{"compound": "Cu3O2", "space_group": "No. 166", "method": "DFT (r2SCAN)", "rigidity modulus [GPa]": 12, "elastic modulus (E) [GPa]": 35}
{"compound": "CaAl2O4", "space_group": "Cmcm", "method": "DFT (r2SCAN)", "rigidity modulus [GPa]": 122, "elastic modulus (E) [GPa]": 304}
{"compound": "MnPd7", "space_group": "No. 225", "method": "DFT (r2SCAN)", "rigidity modulus [GPa]": 57, "elastic modulus (E) [GPa]": 155}
{"compound": "SrMg3Ga", "space_group": "No. 11", "method": "DFT (r2SCAN)", "rigidity modulus [GPa]": 24, "elastic modulus (E) [GPa]": 58}
{"compound": "FeB-type YCu", "space_group": "Pnma", "method": "r2SCAN+rVV10", "rigidity modulus [GPa]": 27, "elastic modulus (E) [GPa]": 71}
{"compound": "Ba2Zn2Sb3", "space_group": "C2/m", "method": "r2SCAN+rVV10", "rigidity modulus [GPa]": 26, "elastic modulus (E) [GPa]": 64}
{"compound": "ScTiAs", "space_group": "P4/nmm", "method": "DFT (r2SCAN)", "rigidity modulus [GPa]": 69, "elastic modulus (E) [GPa]": 171}
{"compound": "NaLiZnSe2", "space_group": "No. 156", "method": "DFT (r2SCAN)", "rigidity modulus [GPa]": 22, "elastic modulus (E) [GPa]": 55.2}
{"compound": "La2AlTe", "space_group": "No. 63", "method": "r2SCAN+rVV10", "rigidity modulus [GPa]": 30, "elastic modulus (E) [GPa]": 76}
{"compound": "TiSnS2", "space_group": "No. 166", "method": "DFT (r2SCAN)", "rigidity modulus [GPa]": 26, "elastic modulus (E) [GPa]": 68}
{"compound": "2H-AuAlO2", "space_group": "P63/mmc", "method": "DFT (r2SCAN)", "rigidity modulus [GPa]": 78, "elastic modulus (E) [GPa]": 205}
{"compound": "SrPt3As", "space_group": "No. 99", "method": "DFT (r2SCAN)", "rigidity modulus [GPa]": 45, "elastic modulus (E) [GPa]": 120}
{"compound": "ZrBi2", "space_group": "I4/mmm", "method": "r2SCAN+rVV10", "rigidity modulus [GPa]": 49, "elastic modulus (E) [GPa]": 122}
{"compound": "ScTaGe", "space_group": "No. 129", "method": "r2SCAN+rVV10", "rigidity modulus [GPa]": 52, "elastic modulus (E) [GPa]": 139}
{"compound": "pyrite-type MgTe2", "method": "DFT (r2SCAN)", "rigidity modulus [GPa]": 25, "elastic modulus (E) [GPa]": 63}
{"compound": "CuIn3Sb2Te2", "space_group": "P-4m2", "method": "r2SCAN+rVV10", "rigidity modulus [GPa]": 22, "elastic modulus (E) [GPa]": 56}
{"compound": "Rb2LiTbCl6", "space_group": "No. 225", "method": "DFT (r2SCAN)", "rigidity modulus [GPa]": 13, "elastic modulus (E) [GPa]": 33}
{"compound": "Mn2Ge", "space_group": "No. 194", "method": "DFT (r2SCAN)", "rigidity modulus [GPa]": 45, "elastic modulus (E) [GPa]": 115}
{"compound": "BiPtSbO6", "space_group": "No. 163", "method": "r2SCAN+rVV10", "rigidity modulus [GPa]": 65, "elastic modulus (E) [GPa]": 171}
{"compound": "Hg3Tl3S", "space_group": "No. 11", "method": "DFT (r2SCAN)", "rigidity modulus [GPa]": 6, "elastic modulus (E) [GPa]": 17}
{"compound": "AgSn2Te3", "space_group": "No. 164", "method": "DFT (r2SCAN)", "rigidity modulus [GPa]": 18, "elastic modulus (E) [GPa]": 49}
{"compound": "AgAlTe2", "space_group": "No. 115", "method": "DFT (r2SCAN)", "rigidity modulus [GPa]": 17, "elastic modulus (E) [GPa]": 45}
{"compound": "MgHf3N", "space_group": "No. 63", "method": "DFT (r2SCAN)", "rigidity modulus [GPa]": 78, "elastic modulus (E) [GPa]": 194}
{"compound": "Y2SnTe", "space_group": "No. 123", "method": "r2SCAN+rVV10", "rigidity modulus [GPa]": 34, "elastic modulus (E) [GPa]": 86}
{"compound": "Ca4ZnFe3Si8O24", "space_group": "No. 3", "method": "DFT (r2SCAN)", "rigidity modulus [GPa]": 60, "elastic modulus (E) [GPa]": 153}
{"compound": "AgMgInSe3", "space_group": "No. 8", "method": "DFT (r2SCAN)", "rigidity modulus [GPa]": 14, "elastic modulus (E) [GPa]": 39}
{"compound": "ZrSe3", "space_group": "No. 11", "method": "r2SCAN+rVV10", "rigidity modulus [GPa]": 23, "elastic modulus (E) [GPa]": 56}
{"compound": "Sc6ZrS8", "space_group": "No. 225", "method": "DFT (r2SCAN)", "rigidity modulus [GPa]": 59, "elastic modulus (E) [GPa]": 147}
{"compound": "RaLaMn2O6", "space_group": "No. 123", "method": "r2SCAN+U", "rigidity modulus [GPa]": 100, "elastic modulus (E) [GPa]": 250}
{"compound": "Lu3Ni6Al2", "space_group": "No. 229", "method": "DFT (r2SCAN)", "rigidity modulus [GPa]": 67, "elastic modulus (E) [GPa]": 168}
{"compound": "MoFe2B4", "space_group": "No. 71", "method": "DFT (r2SCAN)", "rigidity modulus [GPa]": 193, "elastic modulus (E) [GPa]": 465, "measured": "Young's modulus 404 GPa (nanoindentation)"}
{"compound": "Sb(TeO3)Cl", "space_group": "No. 62", "method": "r2SCAN+rVV10", "rigidity modulus [GPa]": 14, "elastic modulus (E) [GPa]": 37}